Bi1 Na2 Sb1 Se4 (P2/m) by HSE -> atomic volume 26.4 A^3/atom
Ge5 La1 (Immm) by r2SCAN+SOC -> atomic volume 21.2 A^3/atom
In4NP3 (Cm) by GFN1-xTB (tight binding) -> atomic volume 24.2 A^3/atom
Cs1 In2 (Imma) by HSE -> lowest optical phonon frequency at Γ (imaginary shown as negative) 26.31 cm⁻¹
Ru3Si (Fm-3m) by PBEsol+DMFT -> largest long-lived d-shell local moment in the paramagnetic state 0.727 μ_B, largest unscreened (instantaneous) d-shell local moment 1.682 μ_B, ratio of the quasiparticle effective mass to the band mass 1.565
Cs3 La3 S3 Se1 Te2 (Cm) by HISS -> atomic volume 36.5 A^3/atom
Ag1 Au1 Pt2 (P2/m), (001) biaxial strain, ε = -1% by GGA-PBEsol -> lowest optical phonon frequency at Γ (imaginary shown as negative) 68.49 cm⁻¹
H3 Rb1 Si1 (P2_1/m) by HISS -> incompressibility 11 GPa
Cd1 In2 P4 Si1 (I-42m) by GGA-PBEsol -> atomic volume 23.1 A^3/atom
Pb3 Si3 Sn2 (Cmm2), (001) biaxial strain, ε = -0.5% by PET-MAD-S 1.6 (machine-learned potential) -> atomic volume 30.9 A^3/atom
Cd1 Sn1 Sr1 (P6_3mc) by r2SCAN+rVV10+SOC -> formation energy -0.65 eV/atom
ordered HgI2Br0.5Cl0.5 (P1) by HSEsol -> calculated energy gap 2.81 eV
Al1 F6 Rb1 Sn1 (P1) by RS-DDH -> calculated energy gap 7.81 eV
epsilon-Ag3Sn, (001) biaxial strain, ε = -2% by MACE-MPA-0 (machine-learned potential) -> atomic volume 19.2 A^3/atom; vs experiment: unstrained Ag3Sn (Pmmn): volume = 18.49 Å³/atom (diffraction)
Ca3AlAsO3 (P63/mmc) by GGA-PBEsol -> atomic volume 19.3 A^3/atom
AgInSnTe4 (I-4) by HSE -> calculated energy gap 1.31 eV
As1 Ca1 Ga1 O1 (P6_3mc) by GGA-PBEsol -> low-frequency dielectric constant 14.5
Ag1 Al4 Si1 (P4/mmm) by r²SCAN -> formation energy 0.07 eV/atom
Au1 Hf2 Mo1 (P4/mmm) by vdW-DF3-opt2 -> lowest optical phonon frequency at Γ (imaginary shown as negative) 83.10 cm⁻¹
BAl4As4Sb (I-4m2) by MS-PBEl -> atomic volume 22.6 A^3/atom
Ga1 I1 Se1 (C2/m), at the lattice parameters of AlSeI by HSE06+D3 (remark: without LO-TO splitting) -> highest optical phonon frequency at Γ 291 cm⁻¹
ordered Sn0.2Ge0.8 (C2/m) by LDA (remark: doubtful: it includes the strain energy of another functional's geometry) -> formation energy 0.03 eV/atom
CsKAgF5 (Pmmm) by HSE12s (remark: doubtful: it relaxed to a cell whose proportions differ from the given one's by over 8%) -> calculated energy gap 2.24 eV
ordered In1.5Al1.5NSb2 (P3m1) by LDA -> electronic DOS in a window of about ±0.4 eV centered on the Fermi energy 0.246 states/eV per atom
Cu1 Pd1 Sn2 (Fm-3m) by HSE (remark: doubtful: it includes the strain energy of another functional's geometry) -> formation energy -0.14 eV/atom
Ag2 Rh1 Ti1 (I4/mmm) by r²SCAN -> atomic volume 15.6 A^3/atom
Sn6 Zr1 (Fm-3m) by AM05 -> formation energy -0.12 eV/atom
Al2 Ti5 (C2/m), external pressure of 12 GPa by GGA-PBEsol (remark: without LO-TO splitting) -> highest optical phonon frequency at Γ 368 cm⁻¹
Zr2TiMoN4 (I4/mmm) by SevenNet-0 (machine-learned potential) -> second-order elastic constant C44 25.65 GPa, isotropic Poisson ratio (VRH) 0.391, polycrystalline longitudinal elastic wave velocity vl 6.957 km/s, isotropic aggregate VS 2.941 km/s, Debye temperature ΘD from the average sound velocity 442.8 K
L12 NbRu3, (111) biaxial strain, ε = -0.8% by r²SCAN -> atomic volume 14.3 A^3/atom
ordered FeAl1.5Ga0.5 (C2), (001) biaxial strain, ε = -1% by CHGNet 0.3.0 (machine-learned potential) (remark: without LO-TO splitting) -> highest optical phonon frequency at Γ 370 cm⁻¹
O1 Pt1 (P4_2/mmc) by GGA-PBEsol -> arithmetic mean of the Voigt and Reuss shear moduli 40.25 GPa, E_VRH 113.6 GPa, second-order elastic constant C11 269.6 GPa, second-order elastic constant C12 147.2 GPa, second-order elastic constant C13 198.0 GPa, second-order elastic constant C33 355.6 GPa